Simulation summary

* ordered GaSe0.5S0.5 (R3m): PBE formation enthalpy -0.62 eV per atom
* Rb2Pb2Se3 (C2/c): r2SCAN+rVV10 magnetic moment per atom 0.00 μ_B/atom
* Na2ZnS2 (Ibam): PBEsol average volume per atom 20.6 Å³/atom
* TaSe2Cl2 (C2/m): HSE06 theoretical band gap 1.15 eV
* La2PtO2 (P-3m1): DD-r2SCANH with spin-orbit coupling energy by which the lowest direct gap exceeds the band gap with the DD-r2SCANH functional 0.00 eV
* NaB4F13 (P1): r²SCAN magnetic moment per atom 0.00 μ_B/atom
* C1b MnAuSn: r²SCAN magnetic moment per atom 1.40 μ_B/atom; vs expt.: saturation moment per atom = 1.267 μB (saturation magnetisation)
* kagome metal CsTi3Bi5: r²SCAN shear elastic modulus 15 GPa, Young's modulus 38 GPa
* Ru2TaSn (Fm-3m): PBE density ρ 12.77 g/cm^3, energy relative to competing phases -8 meV atom⁻¹, atomisation energy per atom 6.44 eV per atom, electronic density of states at the Fermi level N(E_F) 1.23 per eV per atom
* LiScAsH (P-6m2): PBE density ρ 4.13 g/cm^3, atomisation energy per atom 3.51 eV per atom
* HfCo5 (F-43m): r²SCAN formation enthalpy -0.12 eV per atom
* GdYb2SnN (P4/mmm): r²SCAN formation enthalpy -1.22 eV per atom
* ScTiNi2 (Fm-3m): r²SCAN shear elastic modulus 27 GPa, Young's modulus 76 GPa
* CaNi4Mn3O8 (R-3m): r²SCAN theoretical band gap 1.38 eV
* RbFe(SeO4)2 (P-3): r2SCAN+U magnetic moment per atom 0.00 μ_B/atom
* Zr3Ru (Pm-3n): PBE formation enthalpy -0.15 eV per atom